Simulation summary

Mg3ZnCd2Cl6 (C2/m)
functional: LAK
calculated E$_{gap}$: 0.5 eV

MoAs$_2$ (molybdenum arsenide) (C2/m), +4.5% uniaxial strain along [001]
functional: MGGAC
calculated E$_{gap}$: 0.0 eV
experiment: unstrained MoAs2 (C2/m): band gap 0 eV (a metal, no gap)

GeS$_2$ (Fdd2), +4.5% shear strain between [001] and [010]
functional: HSE06 hybrid DFT
calculated E$_{gap}$: 3.6 eV
experiment: unstrained GeS2 (amorphous): optical gap 3.2 eV (298 K, approximate)

GaAlInBP4 (Pm)
functional: GLLB-SC
calculated E$_{gap}$: 1.2 eV

IrPS (P213)
functional: GW (G₀W₀@HSE06)
calculated E$_{gap}$: 2.5 eV

LaPt2Al2B (P4/mmm)
functional: r2SCAN meta-GGA
calculated E$_{gap}$: 0.0 eV

HNSr$_2$ (P-3m1), on the lattice of Ba2NH
functional: DD-r2SCANH
calculated E$_{gap}$: 3.0 eV

Hg6SeSTe4 (C2)
functional: vdW-DF3-opt2
calculated E$_{gap}$: 0.9 eV

Zr2Zn2GaAl (P-6m2)
functional: HSE06 hybrid DFT
calculated E$_{gap}$: 0.0 eV

ScCuSi (scandium copper silicide) (P6$_3$/mmc), -1.6% biaxial strain in the (0001) plane
functional: r2SCAN-L
calculated E$_{gap}$: 0.0 eV

InAl$_4$P$_5$ (indium aluminum phosphide) (I-4)
functional: r2SCAN meta-GGA
calculated E$_{gap}$: 2.0 eV

Al$_3$W$_2$V intermetallic (P4/mmm)
functional: DFT (PBEsol)
calculated E$_{gap}$: 0.0 eV

S$_3$SeTeZn$_5$ (R3m), -1.5% biaxial strain in the (10-10) plane
functional: HSE06 hybrid DFT
calculated E$_{gap}$: 1.2 eV

Mn$_3$Co$_4$Si (manganese cobalt silicide) (I4/mmm)
functional: HSE06 hybrid DFT
calculated E$_{gap}$: 0.0 eV

MgHgZn$_2$S$_4$ (magnesium mercury zinc sulfide) (R3m), +2.4% biaxial strain in the (0001) plane
functional: TASK
calculated E$_{gap}$: 2.1 eV

CS$_2$Sc$_4$ (Cmmm), on the lattice of Y4CS2
functional: HSE06 hybrid DFT
calculated E$_{gap}$: 0.0 eV

Ca$_4$Pt intermetallic (Pm-3m)
functional: r2SCAN meta-GGA
calculated E$_{gap}$: 0.0 eV

ZrVW$_4$ intermetallic (F-43m)
functional: LAK
calculated E$_{gap}$: 0.0 eV

V$_3$Al intermetallic (P4/mmm), -0.8% biaxial strain in the (100) plane
functional: LAK
calculated E$_{gap}$: 0.0 eV
experiment: unstrained V3Al (A15, Pm-3n): band gap 0 eV (a metal, no gap)

KYTe2 (R3m)
functional: GLLB-SC
calculated E$_{gap}$: 2.7 eV

Li$_2$Se$_3$Si (Cc)
functional: HSE06 hybrid DFT
calculated E$_{gap}$: 3.6 eV

CsSnBr$_3$ (cesium tin bromide) (R-3c)
functional: optB88-vdW
calculated E$_{gap}$: 0.9 eV

orthorhombic B$_2$Ru, +0.5% biaxial strain in the (010) plane
functional: TPSS
calculated E$_{gap}$: 0.0 eV
experiment: unstrained B2Ru (orthorhombic layered, puckered boron honeycomb, Pmmn): band gap 0 eV (metallic, no gap)

Mg$_3$N$_2$ (magnesium nitride) (R-3c), at 8 GPa
functional: HSE06 hybrid DFT
calculated E$_{gap}$: 2.7 eV
experiment: Mg3N2 (Ia-3) at ambient pressure: band gap 2.8 eV